DFT results

Task: estimate the LAK result for LaMn2Si2 [I4/mmm] (remark: doubtful).
Answer: volume 19.6 Å³ per atom
Experiment gives LaMn2Si2 (I4/mmm) a volume of 17.96 Å³/atom (diffraction).

Task: estimate the OFR2 result for MgBe3S2Te2 [R3m].
Answer: volume 20.4 Å³ per atom

Task: estimate the HSE06+BSE result for magnesium telluride [R-3m] (uniaxial [11-20] strain of -2%).
Answer: refractive index at 589 nm with excitons 2.632

Q: What does DFT-PBEsol give for Ca3CoC4 [C2/m]?
A: The density of states within about 0.2 eV of the Fermi level is 0.306 states/eV per atom, the shear modulus (Hill average) is 33.88 GPa, the Young's modulus (Hill average) is 88.55 GPa, the Poisson's ratio (Hill average) is 0.307, the longitudinal speed of sound in a polycrystal is 6.189 km/s and the transverse speed of sound in a polycrystal is 3.268 km/s.

Task: estimate the HISS result for SrCuO6I [P312] (+1.5% strain along [1-100], no Poisson relaxation).
Answer: magnetic moment 0.22 μB per atom

Task: estimate the PET-OMat-S (machine-learned potential) result for Co2NiAl3 [C2/m] (-4.5% equibiaxial strain in (001)).
Answer: energy relative to the unstrained cell 38.05 meV/atom and mean in-plane stress, positive in tension -11.77 GPa

Task: estimate the DFT-PBEsol result for CoNi3Si8 [Pm-3m] (uniaxial [110] strain of -2.25%).
Answer: electron-phonon coupling constant λ 0.167 and electrons' mean free path at 300 K 25.93 nm

Q: What does DFT-HSE06 give for eskolaite (chromium(III) oxide) (remark: not the ground state)?
A: The calculated band gap is 4.14 eV.
Measurements on it find a band gap of 3.3 eV (crystalline).

Q: What does DFT (LDA) give for Li4CdN2 [R-3m]?
A: The volume is 10.3 Å³ per atom.

Task: estimate the WC result for Ag2ZnSiS4 [I-42m].
Answer: electron effective mass 0.19 electron masses

Q: What does DFT-PBEsol give for NbTaMo4 [Cmmm]?
A: The lowest optical phonon at the zone centre (negative if imaginary) is 163.2 cm⁻¹, the electron-phonon coupling constant λ is 0.215 and the electrons' mean free path at 300 K is 21.26 nm.

Q: What does DFT-PBEsol give for BAl2P2Sb [P3m1]?
A: The elastic constant C13 is 43.42 GPa, the elastic constant C33 is 192.1 GPa, the elastic constant C44 is 43.33 GPa, the Poisson's ratio (Hill average) is 0.252, the Vickers hardness (empirical estimate) is 8.021 GPa and the longitudinal speed of sound in a polycrystal is 6.783 km/s.

Q: What does MACE-MPA-0+D3(BJ) (machine-learned potential) give for Tl2Ga2S3Te [P3m1] (at a pressure of 2 GPa)?
A: The lowest optical phonon at the zone centre (negative if imaginary) is 16.47 cm⁻¹.

Q: What does PBEsol+D3(BJ) give for AgLi4NBr2 [R-3m]?
A: The volume is 15.4 Å³ per atom.

Task: estimate the DFT-r2SCAN result for CuZnGe [F-43m].
Answer: lowest optical phonon at the zone centre (negative if imaginary) 144.7 cm⁻¹, electron-phonon coupling constant λ 0.483 and electrons' mean free path at 300 K 11.73 nm

Task: estimate the DFT-PBEsol result for Pb4S3Se [Pmmm].
Answer: bulk modulus 58 GPa

Task: estimate the DFT-PBEsol result for Cs2Ga2As2O [C2/m] (+2.25% shear strain between [100] and [010]).
Answer: lowest optical phonon at the zone centre (negative if imaginary) 50.17 cm⁻¹

Task: estimate the SCAN+rVV10 result for CsMg2Cd2P3 [R-3m].
Answer: formation energy -0.54 eV per atom

Task: estimate the PET-OMat-S (machine-learned potential) result for InGaAlSb3 [P3m1].
Answer: volume 32.2 Å³ per atom

Q: What does MACE-MPA-0+D3(BJ) (machine-learned potential) give for LiThNSe [R-3m] (+4.5% shear, axes [11-20] and [1-100])?
A: The lowest optical phonon at the zone centre (negative if imaginary) is 81.55 cm⁻¹.

Q: What does SevenNet-0+D3(BJ) (machine-learned potential) give for alpha-krypton difluoride [I4/mmm] (remark: without LO-TO splitting)?
A: The highest zone-center phonon is 478 cm⁻¹.

Task: estimate the OFR2 result for Zn4OTe2S [P-42m].
Answer: density of states within about 0.4 eV of the Fermi level 0.132 states/eV per atom and energy of mixing from Zn4OS3 and Zn4OTe3 in the P-43m structure 41.42 meV/atom

Q: What does DFT-PBEsol give for RuAsO4 [I41md]?
A: The bulk modulus is 205 GPa.

Q: What does r²SCAN+SOC give for Mg2InRu3Ir3Sn3 [Imm2]?
A: The density of states within about 0.4 eV of the Fermi level is 0.230 states/eV per atom and the energy of mixing from MgRuIrSn and InRuIrSn in the F-43m structure is -30.69 meV/atom.